Ag2Te2Se (C2/m), (010) surface, 8.2 Å film; DFT (PBEsol); E<sub>vac</sub> − E<sub>F</sub> 5.03 eV
triclinic Rb<sub>2</sub>Mn<sub>3</sub>O<sub>4</sub> (P-1), zinc substituting for manganese (ZnMn) (site 2 of 2), 1 in every 12 substituted; DFT (r2SCAN) (remark: not the ground state); substitution energy E<sub>sub</sub> 0.33 eV
orthorhombic Ta<sub>2</sub>Ti<sub>3</sub>C<sub>5</sub>(010) surface (Immm), 8.7-Å-thick slab; hybrid DFT (HSE06); near-Fermi-level density of states (DOS, window half-width ≈ 0.2 eV) 0.196 states/eV per atom
tetragonal Mg<sub>4</sub>Rh<sub>3</sub>Cu(100) surface (I4/mmm), 6.6-Å-thick slab; HISS; near-Fermi-level density of states (DOS, window half-width ≈ 0.2 eV) 0.317 states/eV per atom
trigonal CsHgTlCl<sub>6</sub> (P312); DFT (PBEsol); G<sub>VRH</sub> 4.13 GPa; isotropic Young's modulus in the Voigt–Reuss–Hill (VRH) scheme 11.34 GPa; elastic stiffness c11 26.55 GPa; elastic stiffness c12 16.94 GPa; elastic stiffness c13 10.50 GPa
Ca3Ga4Si2, (110) film, about 8 Å thick (on the ordered crystal's own axes), with Li for the outermost Ca; DFT (PBEsol); E<sub>vac</sub> − E<sub>F</sub> 3.97 eV
tetragonal Mg<sub>2</sub>NiAg(110) surface (P4/mmm), 15.2-Å-thick slab; DFT (PBEsol); E<sub>vac</sub> − E<sub>F</sub> 4.00 eV
trigonal RbTlS(11-20) surface (P3m1), 10.7-Å-thick slab; BLYP+D3; ionization potential (IP) 3.22 eV
LaMnFeSi2 (I-4m2); DFT (PBEsol); near-Fermi-level density of states (DOS, window half-width ≈ 0.2 eV) 0.639 states/eV per atom; DOS spin polarization near E<sub>F</sub> -14.98 %; maximum site-projected spin moment 2.130 μB
Ga3Al3PAs5 (Pmm2); DFT (r2SCAN); calculated largest energy gap near the Fermi level 1.712 eV; calculated electronic gap between occupied and empty levels 1.712 eV
Pd2Ag7 (P-62m), neutral Pd-on-Ag antisite (13-fold site), 27-atom cell, Ag-rich; AM05 (remark: doubtful: it includes the strain energy of another functional's geometry); defect formation energy 0.00 eV
NbVI6 (P-31m), neutral Li interstitial, 24-atom cell; r2SCAN+D3(BJ)-ATM; maximum site-projected spin moment 2.576 μB
La3Se2S (P-3m1); WC; near-Fermi-level density of states (DOS, window half-width ≈ 0.4 eV) 0.593 states/eV per atom
tetragonal GeS<sub>2</sub> (I-42d), antimony substituting for germanium (SbGe), 1 in every 16 substituted; DFT-LDA; net magnetic moment of the simulation cell (spin only) 0.994 μB; maximum site-projected spin moment 0.111 μB
monoclinic Rb<sub>3</sub>As<sub>2</sub> (C2/c), neutral hydrogen interstitial (H<sub>i</sub>), As-rich environment, 30 atoms per supercell; r2SCAN+SOC (remark: doubtful: it includes the strain energy of another functional's geometry); defect formation energy -0.28 eV
monoclinic Ga<sub>2</sub>SSe<sub>2</sub> (Cc), neutral missing selenium atom (VSe) (site 1 of 2), 30-atom supercell; B3LYP; calculated largest energy gap near the Fermi level 2.601 eV; calculated electronic gap between occupied and empty levels 2.601 eV
orthorhombic HgZn<sub>2</sub>O<sub>3</sub> (Fdd2), indium substituting for zinc (InZn) (site 1 of 3), 1 in every 8 substituted; DFT-LDA (remark: doubtful: it includes the strain energy of another functional's geometry); substitution energy E<sub>sub</sub> -0.07 eV
orthorhombic K<sub>2</sub>Ag<sub>2</sub>GeS<sub>4</sub> (Fddd); DFT (r2SCAN); cell volume per atom 25.0 Å³ per atom; vs expt.: K2Ag2GeS4 (C2/c): volume 24.66 Å³/atom (diffraction)
monoclinic Nb<sub>2</sub>Te<sub>3</sub> (P2<sub>1</sub>/m); DFT (PBEsol); calculated electronic band gap 0.00 eV
rhombohedral MgHf<sub>2</sub>C(11-20) surface (R-3m), 8.1-Å-thick slab; r2SCAN+SOC (remark: doubtful: it includes the strain energy of another functional's geometry); surface energy 2.20 J/m²
trigonal Mg<sub>4</sub>Rh<sub>2</sub>Ag<sub>3</sub>(10-10) surface (P-3m1), 3.8-Å-thick slab; DFT (PBEsol); surface energy 1.35 J/m²
orthorhombic FeS<sub>2</sub>, neutral native iron interstitial (Fe<sub>i</sub>), Fe-rich environment, 24 atoms per supercell; DFT (PBEsol); defect formation energy 2.39 eV
Mo4W2Si3 (C2); AM05; reflectivity at 589 nm 55.28 %; index of refraction n for 589 nm light 4.711; extinction coefficient k at 589 nm 3.086; index of refraction n for 193 nm light 1.289; extinction coefficient k at 193 nm 2.616
rhombohedral Ti<sub>3</sub>VWC<sub>5</sub> (R3m), boron substituting for carbon (B<sub>C</sub>) (site 4 of 5), 1 in every 20 substituted; r2SCAN+SOC (remark: doubtful: it includes the strain energy of another functional's geometry); substitution energy E<sub>sub</sub> -0.29 eV
ZrNb3C2N2 (P4/mmm), (110) surface, 11.1 Å film; DFT (PBEsol); E<sub>vac</sub> − E<sub>F</sub> 3.37 eV
hexagonal LaV<sub>6</sub>Sn<sub>6</sub> (P6/mmm); DFT (r2SCAN) (remark: without LO-TO splitting); highest optical phonon frequency at Γ 307 cm^-1
orthorhombic HfFe<sub>6</sub>Ga<sub>6</sub> (Immm), neutral missing iron atom (VFe) (site 2 of 2), 26-atom simulation cell, with respect to the elemental phases; hybrid DFT (HSE06) (remark: doubtful: it includes the strain energy of another functional's geometry); defect formation energy 1.46 eV
hexagonal Nb<sub>6</sub>CuAs<sub>2</sub> (P-62m); hybrid DFT (HSE06); cell volume per atom 16.6 Å³ per atom
CuGeO3 (P21/c), (010) surface, 6.8 Å film; HISS (remark: doubtful: it includes the strain energy of another functional's geometry); surface energy 1.03 J/m²
orthorhombic K<sub>2</sub>VCl<sub>3</sub>F(010) surface (Immm), 7.3-Å-thick slab; DFT (PBEsol) (remark: not the ground state); surface energy 0.29 J/m²
orthorhombic Sc<sub>5</sub>Si<sub>2</sub>Sb (Fmmm), neutral missing scandium atom (VSc) (4-fold site), 32-atom simulation cell, with respect to the elemental phases; hybrid DFT (HSE06) (remark: doubtful: it includes the strain energy of another functional's geometry); defect formation energy 1.64 eV
rhombohedral KRhF<sub>6</sub>(11-20) surface (R-3m), 11.3-Å-thick slab; DFT (PBEsol); surface energy 0.07 J/m²